First-principles data

titanium orthosilicate (Pnc2) by SevenNet-l3i5 (machine-learned potential) → lowest zone-center optical phonon frequency (negative if imaginary) 166.1 cm^-1
YAl2BN4 (Cm), at p = 6 GPa by GGA-PBEsol → V/N 9.5 Å^3/atom
niobium tungsten molybdenum sulfide NbWMoS6 (Cm), under biaxial strain of +2% in the (100) plane by PBE+D3(BJ) → DOS near EF (about ±0.2 eV) 0.330 states/eV per atom, E_strain 5.223 meV per atom, mean biaxial stress (tension positive) 2.402 GPa
calcium digermanide (P-3m1) by MACE-MPA-0 (machine-learned potential) → ΔEf -0.46 eV atom⁻¹
intermetallic CoNiAl2 (P4/mmm), +3% biaxial strain in (001), no Poisson relaxation by GGA-PBEsol (remark: doubtful) → E_strain 20.22 meV per atom
Ta2AsP (Imm2) by GGA-PBEsol → bulk modulus B 205 GPa
HfTaC2 (R-3m), on the lattice of TiTaC2 by LDA → Fermi-level density of states 0.259 states/eV per atom, mean Fermi speed 8.384 10⁵ m/s
InGaO3 (R32), -2.25% biaxial strain in the (0001) plane, other dimensions held by GGA-PBE → calculated smallest direct gap 1.865 eV [expt.: unstrained InGaO3 (β-Ga2O3 type, C2/m): band gap 3.3 eV (approximate)]
LiScSTe (Pmm2), under biaxial strain of -2% in the (001) plane by PET-OMat-S (machine-learned potential) → E_strain 6.973 meV per atom, mean biaxial stress (tension positive) -2.459 GPa
tungsten molybdenum oxide WMoO6 (Amm2) by rev-vdW-DF2 → calculated bandgap 0.15 eV
strontium niobium ruthenium oxide Sr3NbRu2O9 (Cmmm), under biaxial strain of -2% in the (001) plane by GGA-PBE → V/N 12.5 Å^3/atom
CsPbBr2I (P4/mmm), ε_[110] = -1.6%, uniaxial by GGA-PBEsol (remark: doubtful: the k-mesh, or the interpolation on it, may be too coarse) → orientationally averaged electronic relative permittivity εr,∞ 4.562, isotropically averaged refractive index n(λ → ∞) 2.136
intermetallic Au5CoSn2 (Pmm2), at p = 2.5 GPa by GGA-PBE → Fermi-level density of states 0.550 states/eV per atom, spin polarisation in the vicinity of the Fermi level -41.16 %, maximum site-projected spin moment 1.527 Bohr magnetons
bcc antimony by PBE+D3(BJ) → relative energy vs. the R-3m polymorph 163.1 meV per atom
Na6PBi (P-6m2), under biaxial strain of +2.25% in the (0001) plane by GGA-PBEsol → a 5.299 angstrom, lattice constant c 9.166 angstrom, crystallographic density Dx 2.816 g cm⁻³, average distance from each atom to its closest neighbor 2.966 angstrom, shortest Bi nearest-neighbour distance 3.059 angstrom, longest center-to-vertex distance in the Bi coordination polyhedron 3.493 angstrom
Pb2SSe (P4/nmm), under biaxial strain of -0.75% in the (001) plane by r²SCAN → strain component in the direction normal to (001) 0.143 %
indium gallium arsenide InGa2As3 (Imm2) by SevenNet-0 (machine-learned potential) → V/N 25.6 Å^3/atom
cubic barium titanate (Pm-3m), under biaxial strain of +0.8% in the (110) plane by rigid-ion Morse (force field) → V/N 13.0 Å^3/atom [expt.: unstrained BaTiO3 (Pm-3m): volume 13.14 Å³/atom (298 K, diffraction)]
β-In2Se3 (R-3m), on the lattice of Sb2Se3 by PBE+D3(BJ) (remark: doubtful) → DOS near EF (about ±0.2 eV) 0.082 states/eV per atom
antifluorite sodium oxide, +2.4% biaxial strain in (110), no Poisson relaxation by GGA-PBEsol (remark: without LO-TO splitting) → highest optical phonon frequency at Γ 266 cm^-1
MgGe2PbO5 (P3m1), at 0.5 GPa by rVV10 → relative volume change -1.419 %
InGa3TeSe3 (P3m1) by PBE+D3(BJ) → directionally averaged hole effective mass (harmonic mean) 0.130 mₑ
Cs2PbGeI6 (Fm-3m), under biaxial strain of +2% in the (001) plane by PET-OMat-S (machine-learned potential) → V/N 49.2 Å^3/atom
lanthanum ferrite (R-3c), ferromagnetic by MS2 → net magnetization 0.20 μB per atom [expt.: LaFeO3 (orthorhombic perovskite, Pnma): saturation moment per atom 0.0088 μB (single crystal, in a saturating field, weak ferromagnetic moment of canted antiferromagnet)]